- Fe5Co4Pd [P4/mmm], +1% biaxial strain in the (001) plane: PBE lattice constant a 2.825 Å, lattice constant c 15.08 Å, density 8.569 g/cm³, mean distance to the nearest neighbour 2.480 Å, shortest distance from Pd to its first shell of neighbours 2.688 Å, longest distance from Pd to its first shell of neighbours 2.825 Å
- TlLi3Se2 [Cmme]: PBEsol (remark: doubtful: the gap is so narrow that the bands may be crossed or inverted) calculated smallest direct gap 0.107 eV
- InAl3P4 [R3m], +0.75% biaxial strain in the (10-10) plane: PBE hole mass (harmonic mean over directions) 0.347 m_e, energy relative to the unstrained cell 1.155 meV/atom, mean in-plane stress, positive in tension 1.125 GPa
- ruthenium cobalt silicide (RuCo2Si6) [P-3m1], pressure: 20 GPa: LDA density of states within about 0.2 eV of the Fermi level 0.312 states/eV per atom
- Mn-Fe-Pd compound MnFePd [I4mm]: PBE volume 13.1 Å³/atom
- ordered Si0.5Sn0.5 [F-43m]: GFN1-xTB (tight binding) transverse speed of sound in a polycrystal 2.339 km/s, elastic Debye temperature 258.9 K
- α-cristobalite silica [P41212]: BKS (force field) volume 13.2 Å³/atom; vs measured: volume 14.40 Å³/atom (338 K, diffraction)
- InGaAlP3 [Cm], -1.5% uniaxial strain along [010]: SevenNet-0 (machine-learned potential) energy relative to the unstrained cell 1.329 meV/atom, uniaxial stress, positive in tension -1.258 GPa
- cesium rubidium manganese hydride (CsRbMnH6) [F-43m]: HSE06 largest spin moment on one atom 2.406 μB
- In2W2BC [Amm2]: PBEsol volume 14.5 Å³/atom
- ZrSi5N8 [R-3m]: GFN1-xTB (tight binding) hole mass (harmonic mean over directions) 0.986 m_e, shear modulus (Hill average) 148.4 GPa, Young's modulus (Hill average) 365.6 GPa, elastic constant C11 426.5 GPa, elastic constant C12 98.68 GPa
- orthorhombic lead hafnate [Pbam], -0.5% uniaxial deformation along [010]: PBE (remark: doubtful) hole mass (harmonic mean over directions) 0.719 m_e